First-principles data

compound; space group; case; functional; remark; result; expt.
HfSn2S6; C2/m; on the lattice of HfSn2Se6; HSE06+D3(BJ); -; calculated band gap 1.57 eV; -
rhombohedral Cd2InSbO6; R3; -; r²SCAN; -; volume 12.6 Å³/atom; -
hexagonal Zr3Ir2RhAl3; P-62m; -; r²SCAN; -; density of states within about 0.2 eV of the Fermi level 0.490 states/eV per atom; -
rhombohedral FrCrF6; R-3m; alternating spin-up and spin-down (0001) planes; PBEsol; -; "largest spin moment on one atom 0.968 μB; energy relative to the ferromagnetic start 17.64 meV per Cr atom"; -
orthorhombic Mg5Pt6Al; Immm; -; r²SCAN; -; "lattice constant a 4.182 Å; lattice constant b 6.994 Å; lattice constant c 12.48 Å; density 12.00 g/cm³; mean distance to the nearest neighbour 2.679 Å"; -
KRb5Ag2Br4; C2/m; -; HSE06; -; "shortest distance from Rb to its first shell of neighbours 3.448 Å; longest distance from Rb to its first shell of neighbours 3.656 Å"; -
corundum-type Ga2O3; -; -; GFN1-xTB (tight binding); -; volume 10.4 Å³/atom; Ga2O3 (C2/m): volume = 10.44 Å³/atom (273 K, diffraction)
hexagonal InGeP; P6_3mc; -; r²SCAN; -; formation energy 0.08 eV/atom; -
rhombohedral LiIr2AgO6; R3; [11-20] axis strained uniaxially by +1%; MACE-MPA-0 (machine-learned potential); -; volume 11.0 Å³/atom; -
monoclinic PdSBr; C2/m; -; TASK; doubtful; hole mass (harmonic mean over directions) 1.355 m_e; -
tetragonal CoGe2; I4/mcm; -; rVV10; -; volume 14.6 Å³/atom; -
orthorhombic Au4SnGeSb2; Imma; 46% unlike-species pairs, Imma ordering; PET-MAD-S 1.6 (machine-learned potential); doubtful: it relaxed to a cell whose proportions differ from the given one's by over 8%; energy relative to the P2/m order 0.482 meV/atom; -
Li2TeF6; P-31m; P-31m order with 33% unlike pairs; r²SCAN; -; mean electron effective mass 3.15 m_e; -
CsRbCd2SbAs; P1; -; PET-OMAD-S (machine-learned potential); -; "shear modulus (Hill average) 12.25 GPa; Young's modulus (Hill average) 30.56 GPa; highest zone-centre vibration of the computed cell 154.6 cm⁻¹; energy relative to the Imm2 order 0.521 meV/atom; Poisson's ratio (Hill average) 0.247; longitudinal speed of sound in a polycrystal 2.569 km/s"; -
hexagonal K2AgAuS2; P-6m2; -; PBEsol; -; lowest optical phonon at the zone centre (negative if imaginary) 42.41 cm⁻¹; -
tetragonal CoTe; I-4m2; -; PBEsol+DMFT; -; calculated band gap 0.00 eV; -